First-principles data

| compound | symmetry | system | method | average volume per atom [A^3/atom] | observed |
|---|---|---|---|---|---|
| GaBa3Na3As4 | P6_3mc, no. 186 | - | r²SCAN | 30 | - |
| GeIr2O6 | Pnma, no. 62 | spin-restricted | r²SCAN | 10 | - |
| Ti2CoB6 | Pmma | - | r²SCAN | 8 | - |
| GeSe | P6_3mc, no. 186 | - | optB86b-vdW | 24 | GeSe (Pnma): volume 22.57 Å³/atom (diffraction) |
| V2YLiO6 | P4_2/nmc, no. 137 | - | r²SCAN | 10 | - |
| CoCs2O3 | Cmcm, no. 63 | - | HSE | 23 | - |
| BeMgS2 | P4_12_12, no. 92 | - | r2SCAN+rVV10 | 19 | - |
| HfVF6 | R-3 | - | r²SCAN | 16 | HfVF6 (Fm-3m): volume 16.25 Å³/atom (diffraction) |
| TaB6 | P3m1, no. 156 | - | r²SCAN | 9 | - |
| Ti4C | Cmce, no. 64 | - | r²SCAN | 15 | - |
| Ti3BO | Pnma, no. 62 | - | r²SCAN | 12 | - |
| MoCu3O6 | P-1, no. 2 | - | r²SCAN | 12 | - |